SnZnSe2, two-dimensional (2D) nanosheet, bilayer, parallel stacking, Se over Zn | PBE+D3(BJ) | a 4.002 Å | mean nearest-neighbour distance 2.564 Å | thickness excluding van der Waals radii 12.73 Å | distance between the centres of the two layers 7.855 Å
BiSbSTe2, two-dimensional (2D) nanosheet, 180°-twisted bilayer, Te-on-Te stacking | PBE+D3(BJ) | a 4.162 Å | mean nearest-neighbour distance 2.957 Å | thickness excluding van der Waals radii 17.73 Å | distance between the centres of the two layers 10.76 Å
tantalum disulfide (TaS2), two-dimensional (2D) nanosheet, 2L, parallel orientation, S eclipsing S | PBE+D3(BJ) | a 3.337 Å | mean nearest-neighbour distance 2.468 Å | thickness excluding van der Waals radii 9.462 Å | distance between the centres of the two layers 6.372 Å
AuInSe2, two-dimensional (2D) nanosheet | PBE+D3(BJ) | a 4.323 Å | mean nearest-neighbour distance 2.582 Å | thickness excluding van der Waals radii 3.672 Å
platinum disulfide (PtS2), two-dimensional (2D) nanosheet | PBE+D3(BJ) | a 3.537 Å | mean nearest-neighbour distance 2.390 Å | thickness excluding van der Waals radii 2.483 Å
PbTl2GeTe2, sheet, two layers, turned 180°, Te over Te | PBE+D3(BJ) | a 4.461 Å | mean nearest-neighbour distance 2.813 Å | thickness excluding van der Waals radii 22.38 Å | distance between the centres of the two layers 13.09 Å
GaTe, sheet, two layers, parallel, Te over Ga | PBE+D3(BJ) | a 4.079 Å | mean nearest-neighbour distance 2.561 Å | thickness excluding van der Waals radii 13.29 Å | distance between the centres of the two layers 8.286 Å
TaWS4 [P-6m2, no. 187] | PBE+D3(BJ) | a 3.227 Å | unit-cell parameter c 12.03 Å | D_calc 7.545 g/cc | mean nearest-neighbour distance 2.437 Å | mean S–neighbor distance (3 nearest neighbors) 2.437 Å
3R-MoSSe [R3m, no. 160] | PBE+D3(BJ) | a 3.217 Å | unit-cell parameter c 18.46 Å | D_calc 6.232 g/cc | mean nearest-neighbour distance 2.444 Å | mean S–neighbor distance (3 nearest neighbors) 2.404 Å
CsNaTe [P4/nmm, no. 129] | PBE | a 5.352 Å | unit-cell parameter c 8.679 Å | D_calc 3.787 g/cc | mean nearest-neighbour distance 3.450 Å | mean Te–neighbor distance (4 nearest neighbors) 3.196 Å
CdSc2Se4, two-dimensional (2D) nanosheet, bilayer, parallel stacking, Se above subsurface Se | PBE+D3(BJ) | a 4.148 Å | mean nearest-neighbour distance 2.554 Å | thickness excluding van der Waals radii 22.97 Å | distance between the centres of the two layers 13.06 Å
indium monotelluride (InTe), two-dimensional (2D) nanosheet, untwisted bilayer, Te facing a hollow of the other layer | PBE+D3(BJ) | a 4.298 Å | mean nearest-neighbour distance 2.815 Å | thickness excluding van der Waals radii 14.29 Å | distance between the centres of the two layers 8.703 Å
lead bromide (PbBr2), two-dimensional (2D) nanosheet, 2L, parallel orientation, Br eclipsing Br | rev-vdW-DF2 | a 4.387 Å | mean nearest-neighbour distance 3.056 Å | thickness excluding van der Waals radii 10.65 Å | distance between the centres of the two layers 7.231 Å
aluminum (Al) | PBEsol | a 4.016 Å | D_calc 2.768 g/cc | mean nearest-neighbour distance 2.839 Å | mean Al–neighbor distance (12 nearest neighbors) 2.839 Å; vs experiment: a = 4.05 Å (298 K, 99.996% purity), density 2.7 g/cm³ (cast)
V2CAs [P63/mmc] | r2SCAN | a 3.113 Å | unit-cell parameter c 11.25 Å | D_calc 6.642 g/cc | mean nearest-neighbour distance 2.187 Å | mean As–neighbor distance (6 nearest neighbors) 2.530 Å; vs experiment: a = 3.113 Å (powder, X-ray diffraction), density 6.63 g/cm³ (theoretical density from lattice parameters)
ordered InSe0.5S0.5, two-dimensional (2D) nanosheet, 2L, θ = 180°, Se atop In | PBE+D3(BJ) | a 3.951 Å | mean nearest-neighbour distance 2.598 Å | thickness excluding van der Waals radii 13.54 Å | distance between the centres of the two layers 8.255 Å
HfSeTe [C2/m] | PBE+D3(BJ) | a 14.24 Å | lattice constant b 3.805 Å | unit-cell parameter c 6.589 Å | D_calc 7.958 g/cc | mean nearest-neighbour distance 2.733 Å | β angle of the conventional unit cell 115.8 degrees
ordered Cd0.5Zn0.5O [P-4m2, no. 115] | PBEsol | a 3.354 Å | unit-cell parameter c 4.892 Å | D_calc 6.330 g/cc | mean nearest-neighbour distance 2.030 Å | mean Zn–neighbor distance (4 nearest neighbors) 1.981 Å
AuPbO2 [P63/mmc, no. 194] | PBE | a 3.758 Å | unit-cell parameter c 12.41 Å | D_calc 9.540 g/cc | mean nearest-neighbour distance 2.100 Å | mean Pb–neighbor distance (6 nearest neighbors) 2.440 Å
CsLu2CAs [P4mm, no. 99] | PBEsol | a 4.605 Å | unit-cell parameter c 7.466 Å | D_calc 5.977 g/cc | mean nearest-neighbour distance 2.649 Å | mean Lu–neighbor distance (2 nearest neighbors) 2.371 Å
cobalt chloride (CoCl2), two-dimensional (2D) nanosheet, bilayer, parallel stacking, Cl above subsurface Cl | rev-vdW-DF2 | a 3.476 Å | mean nearest-neighbour distance 2.415 Å | thickness excluding van der Waals radii 8.422 Å | distance between the centres of the two layers 5.732 Å
NbNI, two-dimensional (2D) nanosheet, 180°-twisted bilayer, I-on-I stacking | PBE+D3(BJ) | a 3.349 Å | mean nearest-neighbour distance 2.352 Å | thickness excluding van der Waals radii 20.32 Å | distance between the centres of the two layers 12.08 Å
In2AlGaO6 [R3, no. 146] | PBE | a 5.265 Å | unit-cell parameter c 13.80 Å | D_calc 6.353 g/cc | mean nearest-neighbour distance 1.976 Å | mean In–neighbor distance (6 nearest neighbors) 2.209 Å
M'-yttrium tantalate | PBEsol | a 5.105 Å | lattice constant b 5.422 Å | unit-cell parameter c 5.287 Å | D_calc 7.630 g/cc | mean nearest-neighbour distance 1.978 Å | β angle of the conventional unit cell 96.73 degrees; vs experiment: a = 5.295, b = 5.46, c = 5.108 Å (M' monoclinic, 300 K, P2/a setting, powder XRD, on the paper's own axes); YTaO4 (M' monoclinic, P2/c): density 7.55 g/cm³ (lightly doped phosphor)
ordered PbS0.5Se0.5 [P4/nmm, no. 129] | PBEsol | a 4.244 Å | unit-cell parameter c 12.03 Å | D_calc 8.051 g/cc | mean nearest-neighbour distance 2.956 Å | mean S–neighbor distance (6 nearest neighbors) 2.984 Å
LiAlS2 [P3m1] | PBE | a 3.792 Å | unit-cell parameter c 6.482 Å | D_calc 2.017 g/cc | mean nearest-neighbour distance 2.243 Å | mean Li–neighbor distance (3 nearest neighbors) 2.301 Å
BaSrMo2O6 [P4/mmm] | PBEsol | a 3.988 Å | unit-cell parameter c 7.972 Å | D_calc 6.716 g/cc | mean nearest-neighbour distance 2.149 Å | mean Mo–neighbor distance (6 nearest neighbors) 1.994 Å
AsSbSe2Te, two-dimensional (2D) nanosheet, 2L, parallel orientation, Se eclipsing Se | PBE+D3(BJ) | a 3.954 Å | mean nearest-neighbour distance 2.771 Å | thickness excluding van der Waals radii 17.40 Å | distance between the centres of the two layers 10.43 Å
SnSeTe, two-dimensional (2D) nanosheet, 2L, θ = 180°, Te atop Se | PBE+D3(BJ) | a 3.924 Å | mean nearest-neighbour distance 2.819 Å | thickness excluding van der Waals radii 10.61 Å | distance between the centres of the two layers 7.168 Å
SrEuSi4 [I-4m2, no. 119] | PBEsol | a 4.282 Å | unit-cell parameter c 13.65 Å | D_calc 4.670 g/cc | mean nearest-neighbour distance 2.578 Å | mean Eu–neighbor distance (12 nearest neighbors) 3.189 Å
hafnium diselenide (HfSe2), two-dimensional (2D) nanosheet, bilayer, 180° twist, Se above a hollow site | PBE+D3(BJ) | a 3.632 Å | mean nearest-neighbour distance 2.690 Å | thickness excluding van der Waals radii 9.661 Å | distance between the centres of the two layers 6.286 Å
BaAs2 [P6/mmm, no. 191] | PBE | a 4.637 Å | unit-cell parameter c 4.647 Å | D_calc 5.511 g/cc | mean nearest-neighbour distance 2.966 Å | mean As–neighbor distance (3 nearest neighbors) 2.677 Å